Crystal & Symmetry & Case & measured & Method & Remark & Result \\
\hline
(110)-oriented wolframite-type ZnMoO$_4$ surface & - & film 10.8 angstroms in thickness & - & TASK & - & ionization energy 8.39 eV \\
(101)-oriented V$_5$Mo$_4$Rh surface & P4/mmm, #123 & film 8.9 angstroms in thickness & - & r2SCAN & - & near-Fermi-level density of states (DOS, window half-width ≈ 0.2 eV) 0.886 states/eV per atom \\
HfZrSn2S8 & I-4m2 & (100) surface, 12.5 Å film & - & PBEsol & - & surface formation energy 0.34 J m⁻² \\
(11$\bar{2}$0)-oriented Sc$_2$InSe surface & R$\bar{3}$m, #166 & film 3.6 angstroms in thickness & - & PBEsol & - & work function Φ 3.60 eV \\
tavorite-type LiFeSO$_4$F & - & - & - & r2SCAN & - & a-axis lattice constant 5.155 Å; b-axis lattice constant 5.482 Å; cell length c 7.211 Å \\
LuPb$_2$ & I4/mmm, #139 & - & volume 30.03 Å³/atom (diffraction) & r²SCAN+rVV10+SOC & - & volume per atom 27.2 Å³/atom \\
(11$\bar{2}$0)-oriented Sc$_2$CuGa$_3$ surface & P3m1, #156 & film 10.5 angstroms in thickness & - & r²SCAN+D3(BJ)-ATM & - & near-Fermi-level density of states (DOS, window half-width ≈ 0.2 eV) 0.510 states/eV per atom \\
(001)-oriented Ti$_3$Ni surface & Cmcm, #63 & film 8.2 angstroms in thickness & - & LDA & - & work function Φ 3.88 eV \\
Ca$_2$Ru$_2$O$_7$ & I4$_1$/amd, #141 & selenium substituting for ruthenium ($\mathrm{Se_{Ru}}$), substitution level 1/8 & - & PBEsol & - & near-Fermi-level density of states (DOS, window half-width ≈ 0.4 eV) 0.589 states/eV per atom \\
TaNb2WCo8 & P3m1 & Zr substituting for Nb (next to 12 Co, 1 Nb and 3 W), 1 in 6 & - & r2SCAN & - & substitutional energy -0.11 eV \\
(10$\bar{1}$0)-oriented SrMgPd$_2$ surface & R$\bar{3}$m, #166 & film 7.8 angstroms in thickness & - & LDA & doubtful: it includes the strain energy of another functional's geometry & surface formation energy 1.21 J m⁻² \\
Ge$_3$Si$_6$C & Imm2, #44 & neutral vacancy on the germanium sublattice ($\mathrm{V_{Ge}}$) (site 3 of 3), 50-atom simulation cell & - & LDA & doubtful: the average over energy may be far from the value at the Fermi level itself, and can even change the other way & near-Fermi-level density of states (DOS, window half-width ≈ 0.4 eV) 0.079 states/eV per atom \\